r2SCAN gives Rb3TmO3 [C2/m, No. 12] (remark: 4f moments left out) a net magnetic moment μ of 0.00 μ_B/atom.

PBE gives LiSc2Al3 [P63/mmc] an average volume per atom of 18.2 Å^3/atom.

r2SCAN gives TaIr7 [P4/mmm, No. 123] a bulk elastic modulus of 361 GPa.

PBE predicts that SiO2 [I-43m] has an average volume per atom of 19.3 Å^3/atom. Experimentally, SiO2 (P3221) has a volume of 12.55 Å³/atom (diffraction).